Calculated properties

InGaN2 (#166) / HSE06@PBE / theoretical direct gap Eg,dir: 1.657 eV [measured: In0.5Ga0.5N (alloy, wurtzite, P63mc): band gap = 1.75 eV (film, 295 K, optical absorption)]
chalcopyrite CuGaTe2 / PET-MAD-S 1.6 (machine-learned potential) / atomic volume: 27 Å³ per atom
MnBi2S4, sheet / DFT-r2SCAN / electron affinity: 4.5 eV
Na2CdSn (#194) / BLYP / lowest optical phonon frequency at Γ (imaginary shown as negative): 31.73 cm^-1
SmFe3Al9 (#12) / DFT-PBE / ΔEf: -0.4 eV per atom
CdZnS2 (P-4m2) / HSE06@PBE / theoretical direct gap Eg,dir: 2.340 eV
cubic perovskite NdCoO3 (Pm-3m) / TPSS / electronic density of states near the Fermi level (within about 0.2 eV): 1.812 states/eV per atom / DOS spin polarization near EF: 87.03 % / largest atomic spin magnetic moment: 2.815 μB
HfZrS2Se2, isolated sheet, isotropic in-plane strain of +1% / DFT-PBE / average nearest-neighbor distance ⟨dNN⟩: 2.619 Å / thickness between the outermost atoms: 3.214 Å / distance from hafnium to the closest atom in its first coordination shell: 2.577 Å / maximum distance from Hf to its first-shell neighbors: 2.700 Å
hexagonal close-packed Rh, uniaxial strain ε = -0.5% along [0001] / DFT-r2SCAN / electronic density of states near the Fermi level (within about 0.2 eV): 1.620 states/eV per atom / E(ε) − E(0): 0.187 meV/atom / axial stress under uniaxial loading (tensile positive): -1.592 GPa
NbTiCr2N2 (P4mm) / PET-OMat-S (machine-learned potential) / c44: 115.7 GPa / isotropic Poisson ratio (VRH): 0.264 / longitudinal sound velocity vl (polycrystalline): 8.087 km s⁻¹ / polycrystalline transverse sound velocity: 4.577 km s⁻¹ / Debye temperature from elastic constants: 682.6 K
Cd2SSe (#115) / PET-MAD-S 1.6+D3(BJ) (machine-learned potential) (remark: without LO-TO splitting) / highest-frequency Γ mode without LO–TO splitting: 256 cm^-1
IrPtSi2 (#11), +1% equibiaxial strain in (010) / MACE-MPA-0 (machine-learned potential) / atomic volume: 15 Å³ per atom